VRhCoIr (space group Pmmm) (-0.8% biaxial strain in the (001) plane) was studied in PET-OMat-S (machine-learned potential), where its strain-induced change in total energy equals 2.218 meV/atom and its mean in-plane stress σ_∥ (positive = tensile) equals -3.520 GPa.
Within PBEsol+DMFT, CuMn4Hf5 (space group #123) (uniaxially strained by +1.2% along [110]) is found to have a calculated band gap E_g of 0.00 eV.
Within optB86b-vdW, ordered TiGa0.75Al0.25 (space group #25) is found to have a DOS near E_F (about ±0.2 eV) of 0.775 states/eV per atom.
Within r2SCAN meta-GGA, BaSeBr (space group #71) is found to have an average electron effective mass of 0.55 mₑ.
RuScNaH6 (space group #216) was studied in DFT (PBEsol), where its calculated minimum direct band gap equals 2.511 eV.
La6SbBi5 (space group #12) was studied in DFT (PBEsol), where its DOS near E_F (about ±0.4 eV) equals 0.214 states/eV per atom.
Within r2SCAN meta-GGA, Heusler Co2MnSi (space group #225) (biaxial ε_∥ = -2.4%, (001) plane) is found to have a magnetic moment of 1.25 Bohr magnetons per atom. As measured, unstrained Co2MnSi (Heusler L2_1, Fm-3m) has a saturation moment per atom of 1.25 μB (low temperature magnetometry).
NiSi (space group #14) was studied in r2SCAN meta-GGA, where its DOS near E_F (about ±0.2 eV) equals 0.385 states/eV per atom.
Within HSE06 hybrid DFT, Cd2SnGeP3As (space group Pc) is found to have a calculated band gap E_g of 0.00 eV.
Within WC, NbScBa2O6 (space group #38) (biaxial ε_∥ = -3%, (010) plane) (remark: doubtful) is found to have a hole effective mass (harmonic mean over directions) of 0.812 mₑ.
MgRePd6 (space group I4mm) was studied in r2SCAN meta-GGA, where its theoretical density equals 11.78 g/cc, its mean nearest-neighbour (NN) spacing equals 2.713 angstrom, its a equals 3.900 angstrom, its c-axis lattice parameter equals 15.74 angstrom and its average Re-site bond length (12 nearest neighbors) equals 2.726 angstrom.
ZnYIn (space group #189) was studied in r2SCAN meta-GGA, where its formation enthalpy equals -0.55 eV atom⁻¹.
CsAgPtF6 (space group P312) was studied in r2SCAN meta-GGA, where its C33 equals 22.52 GPa, its C44 equals 10.85 GPa, its isotropic Poisson ratio (VRH) equals 0.405, its isotropic aggregate V_P equals 2.514 km s⁻¹, its polycrystalline shear wave velocity equals 1.004 km s⁻¹ and its elastic-constant Debye temperature T_D equals 122.6 K.
CuPTe3 (space group #36) was studied in DFT-LDA, where its volume per atom equals 25.8 Å³/atom.
Within rev-vdW-DF2, PtSn2NbTe8 (space group #156) is found to have a DOS near E_F (about ±0.4 eV) of 0.585 states/eV per atom.
Within DFT-LDA, CdIn2Te2 (space group #11) is found to have a DOS near E_F (about ±0.2 eV) of 0.332 states/eV per atom.